Calculated properties

PBE0 run on iodargyrite (AgI) finished: atomic volume = 36 Å3/atom [observed: volume = 34.03 Å³/atom (diffraction)]
r²SCAN+D4 run on Nd3Ni13B2 in P6/mmm finished: atomic volume = 13 Å3/atom [observed: volume = 13.14 Å³/atom (diffraction)]
HISS run on orthorhombic SbSeI in Pnma, #62, r2SCAN+rVV10 optimized structure finished: calculated direct gap E_g^dir = 2.30 eV
rev-vdW-DF2 run on Cu2SnS3 in Cc (remark: without LO-TO splitting) finished: top zone-centre optical mode = 335 1/cm
DFT (PBE) run on YVO4 in I41/amd (remark: without LO-TO splitting) finished: top zone-centre optical mode = 877 1/cm [observed: highest zone-centre phonon = 891.1 cm⁻¹ (Raman)]
r²SCAN, Reuss's bound at 300 K run on WB4 in P63/mmc finished: B_0 = 285 GPa [observed: WB4 (hexagonal hP10, P63/mmc): bulk modulus = 262.5 GPa (single crystal, 295 K, single-crystal X-ray diffraction under pressure to 54 GPa)]
r2SCAN meta-GGA run on spinel MgCr2O4 finished: atomic volume = 10 Å3/atom [observed: volume = 10.33 Å³/atom (diffraction)]
OFR2 run on CsCl-type TiNi finished: magnetic moment = 0.0 μB/atom
revTPSS run on vysotskite (PdS) finished: a-axis length = 6.442 Å, cell length c = 6.635 Å [observed: a = 6.43, c = 6.63 Å (tetragonal)]
MS2 run on Y2Fe14B in P42/mnm finished: atomic volume = 13 Å3/atom [observed: volume = 13.54 Å³/atom (diffraction)]
r²SCAN+rVV10 run on sulvanite Cu3NbSe4 in P-43m, #215 finished: formation enthalpy = -0.6 eV atom⁻¹
optB88-vdW run on orthorhombic AgNbO3 in Pbcm, #57 finished: atomic volume = 12 Å3/atom [observed: volume = 12.15 Å³/atom (292 K, diffraction)]
HSEsol run on tetragonal Na3PS4 in P-421c finished: a-axis length = 6.885 Å, cell length c = 7.031 Å [observed: a = 6.952, c = 7.076 Å (tetragonal)]
r2SCAN meta-GGA run on As2O5 in P212121 finished: formation enthalpy = -1.2 eV atom⁻¹ [observed: formation enthalpy = -1.37 eV/atom (298 K)]
DFT-LDA run on CuAl2-type Mn2B finished: formation enthalpy = -0.4 eV atom⁻¹ [observed: formation enthalpy = -91.6 kJ/mol (tetragonal, 298 K)]
AM05 run on LiCaAlF6 (LiCAF) finished: a-axis length = 5.038 Å, cell length c = 9.678 Å [observed: a = 5.008, c = 9.643 Å]
r²SCAN+D4 run on mullite-type PbAlO(BO3) finished: aggregate shear modulus = 55.1 GPa, isotropic Young's modulus = 137 GPa, isotropic Poisson's ratio = 0.248, C11 = 92.8 GPa, C12 = 39.1 GPa, C13 = 90.2 GPa
vdW-DF-cx run on cubic Cu-Ni-Sn compound Cu2NiSn in Fm-3m, #225 finished: magnetic moment = 0.0 μB/atom
DFT-LDA run on wolframite-type MgMoO4 in P2/c finished: static dielectric constant = 14 [observed: MgMoO4 (C2/m): static permittivity = 7.07 (ceramic, at microwave frequency)]
DFT (PBEsol) run on NaIn(TeO3)2 in Pbca finished: calculated electronic band gap = 2.9 eV
PBE+D3 run on orthorhombic SiS2 in Ibam finished: atomic volume = 24 Å3/atom [observed: volume = 24.96 Å³/atom (diffraction)]
r²SCAN0 run on cubic SiAs2 finished: atomic volume = 18 Å3/atom [observed: volume = 18.21 Å³/atom (diffraction)]
HSE06 hybrid DFT run on chalcopyrite AgAlS2 in I-42d finished: a-axis length = 5.744 Å, cell length c = 10.388 Å [observed: a = 5.707, c = 10.28 Å (chalcopyrite, 298 K)]
r²SCAN+rVV10 run on delta-Er2S3 finished: atomic volume = 23 Å3/atom [observed: volume = 22.95 Å³/atom (diffraction)]